First-principles data

Cu₄TiSe₄ (I-42m), using the Cu₄TiS₄ cell parameters
functional: DFT-HSE06
calculated smallest valence-to-conduction band gap at the same k-point: 2.445 eV
observed: unstrained Cu4TiSe4 (cubic, sulvanite-related 2x2x2 superstructure, F-43c): smallest direct gap 1.31 eV (powder, diffuse reflectance)

V₈Rh (I4/mmm)
functional: PET-OMat-S (machine-learned potential)
bulk modulus B0: 188 GPa

HgZn₃SeTe₂S (Pm)
functional: WC
remark: doubtful: it includes the strain energy of another functional's geometry
heat of formation: -0.4 eV/atom

Sr₂LaNbO₆ (R-3)
functional: DFT-r2SCAN
remark: without LO-TO splitting
highest Γ-point phonon frequency: 757 cm^-1

Ba₂RuZnO₆ (Fm-3m)
functional: DFT-r2SCAN
remark: not the ground state
total magnetic moment per atom: 0.2 μB per atom

HfZr₃B₄ (Cm)
functional: optB88-vdW
D(E) averaged from about 0.2 eV below to about 0.2 eV above EF: 0.703 states/eV per atom

La₂LuScO₆ (P-6m2)
functional: DFT-PBEsol
calculated energy gap: 1.6 eV

HfPd₃ (Pm-3m)
functional: DFT-PBEsol
electrical resistivity at 300 K: 13 μΩ cm

BaBO₃ (P1), pressurized to 4.5 GPa
functional: G0W0+BSE
Eb (lowest direct exciton): 2.947 eV
index of refraction n at a wavelength of 589 nm accounting for electron-hole attraction: 1.806

dinickel germanide (Ni₂Ge) (P6₃/mmc), ε_biax = +1% in the (0001) plane
functional: PET-OMat-S (machine-learned potential)
volume per atom: 12 Å^3/atom

BaSbH (R3m)
functional: r²SCAN0
calculated energy gap: 1.7 eV

La₄Cu₂LiZnSi₄ (Imm2)
functional: SevenNet-l3i5 (machine-learned potential)
heat of formation: -0.6 eV/atom

Mo₂CuNi (Pmm2), using the Mo₂IrNi cell parameters
functional: HISS
D(E) averaged from about 0.2 eV below to about 0.2 eV above EF: 0.438 states/eV per atom
average electron speed at the Fermi level: 4.925 10⁵ m/s

Na2InGaH4 (Amm2), +1.6% uniaxial strain along [001]
functional: optB88-vdW
volume per atom: 16 Å^3/atom

CsLaS2O8 (P-3m1)
functional: DFT-r2SCAN
volume per atom: 20 Å^3/atom
observed: CsLaS2O8 (P21/c): volume 15.53 Å³/atom (diffraction)

CsNaPH (P3m1), pressurized to 3 GPa
functional: SG4
volume per atom: 23 Å^3/atom

InSnSb (P63mc), -2.4% uniaxial strain along [0001]
functional: DFT-HSE06
calculated energy gap: 0.0 eV

Ti₃MoIr₂ (Cmmm), ε_biax = -0.5% in the (001) plane
functional: MACE-MPA-0 (machine-learned potential)
remark: without LO-TO splitting
highest Γ-point phonon frequency: 243 cm^-1

AlZr₃Ti₂ (P4/mmm)
functional: WC
heat of formation: -0.1 eV/atom

blue gold (AuIn₂), under uniaxial strain of +1.5% in the [110] direction, other dimensions fixed
functional: DFT-HSE06
D(E) averaged from about 0.2 eV below to about 0.2 eV above EF: 0.310 states/eV per atom
average electron speed at the Fermi level: 13.75 10⁵ m/s
strain-induced change in total energy: 1.461 meV/atom
uniaxial stress σ (positive in tension): 0.947 GPa

WPd₃ (P6₃/mmc)
functional: DFT-PBEsol
bulk modulus B0: 252 GPa

InAl₃Ga₃P₄Sb₃ (Cm)
functional: PET-OMat-S+D3(BJ) (machine-learned potential)
volume per atom: 24 Å^3/atom

TiAgZnAl (Pmmm)
functional: PET-OMat-S (machine-learned potential)
volume per atom: 16 Å^3/atom

KNa₂POS₃ (Cm), pressurized to 0.5 GPa
functional: DFT-PBEsol
volume per atom: 21 Å^3/atom

MgCu2VTe4 (I-42m), on the lattice of MgCu2SnTe4
functional: DFT-PBEsol
total magnetic moment per atom: 0.1 μB per atom

In₂SeBr₆ (I4/m)
functional: DFT (LDA)
second-order elastic constant C33: 40.18 GPa
second-order elastic constant C44: 5.64 GPa
highest zone-center phonon frequency of the computed cell: 220.7 cm^-1
Poisson's ratio (Voigt–Reuss–Hill average): 0.379
isotropic aggregate VP: 2.647 km/s
speed of sound (shear waves, polycrystal): 1.171 km/s

Pd₄GeSi (P4/mmm)
functional: MS0
heat of formation: -0.6 eV/atom

Zr₄V₃CrGe₄ (C2/m), pressurized to 15 GPa
functional: DFT-PBEsol
D(E) averaged from about 0.4 eV below to about 0.4 eV above EF: 0.470 states/eV per atom

Pd₅Sn (R32)
functional: DFT-r2SCAN
volume per atom: 16 Å^3/atom

CoSi (R-3m)
functional: HSE12s
calculated energy gap: 0.0 eV

indium(III) arsenate (InAsO₄) (I4₁/amd)
functional: DFT-r2SCAN
remark: doubtful: two programs disagree under PBEsol
mean distance d_avg of the 4 nearest atoms from the As site: 1.698 Å

YBiO2I2 (P4mm)
functional: MS2
calculated smallest valence-to-conduction band gap at the same k-point: 2.495 eV